First-principles data

LDA predicts that W2PtIr in Amm2 (on the lattice of W2PtAg) has a DOS near EF (about ±0.2 eV) of 0.791 states/eV per atom.
r2SCAN+rVV10 predicts that GeSc2STe3 in R3m (+1% biaxial strain in the (0001) plane) has an atomic volume of 26.5 Å³/atom.
r2SCAN gives F3GaRb in #2 an atomic volume of 18.9 Å³/atom.
optB88-vdW gives Ba2GeSn in #38 (+2.25% equibiaxial strain in (001)) a calculated E_gap of 0.00 eV.
LDA predicts that PdV2 in #129 has a DOS near EF (about ±0.2 eV) of 0.857 states/eV per atom.
LAK gives Co2GaHf in #123 (+3% equibiaxial strain in (001)) a magnetic moment per atom of 0.25 μB/atom. Experimentally, unstrained Co2GaHf (Heusler) has a saturation moment per atom of 0.15 μB.
PBEsol gives Al3GaO10Si2 in #34 a CBM effective mass of 0.42 m₀.
r2SCAN predicts that Ti3Mo2Zn in Cmmm has a λe-ph of 0.649 and an electron mean free path (EMFP) at 300 K of 3.574 nm.
HSE06 gives MoO6W in #160 a lowest zone-centre optic mode frequency (negative when imaginary) of 27.63 cm⁻¹.
r2SCAN gives Ca2CdNSn in #123 a calculated E_gap of 0.00 eV.
PBEsol gives Ca2FeO6W in #225 a DOS near EF (about ±0.2 eV) of 0.176 states/eV per atom, an electron spin polarization in an energy window around EF of -99.01 % and a largest atomic spin magnetic moment of 3.567 μB.
LDA gives C2GeTa4Zn in #187 (in the V4ZnGeC2 lattice) a DOS near EF (about ±0.2 eV) of 0.415 states/eV per atom.
PBEsol gives AgCl6Na2Tl in #146 a shear modulus (VRH average) of 8.02 GPa, an E_Hill of 22.12 GPa, an elastic stiffness coefficient c11 of 41.43 GPa, an elastic stiffness coefficient c12 of 26.39 GPa, an elastic stiffness coefficient c13 of 24.51 GPa and an elastic stiffness coefficient c33 of 39.40 GPa.
rVV10 predicts that InGeCrF6 in P3 (-0.75% uniaxial strain along [11-20]) (remark: without LO-TO splitting) has a top zone-centre optical mode of 533 cm⁻¹.
GFN1-xTB (tight binding) predicts that 3R-MoS2 in R3m (-1% uniaxial strain along [1-100]) (remark: doubtful: it relaxed to a cell whose proportions differ from the given one's by over 8%) has an atomic volume of 17.7 Å³/atom. Experiment gives unstrained MoS2 (R3m) a volume of 17.61 Å³/atom (diffraction).
PBEsol predicts that Au2Mn in #139 has a magnetic moment per atom of 1.32 μB/atom. As measured, it has a saturation moment per atom of 1.16 μB (in a saturating field, field-induced ferromagnetic state, above 20 kOe).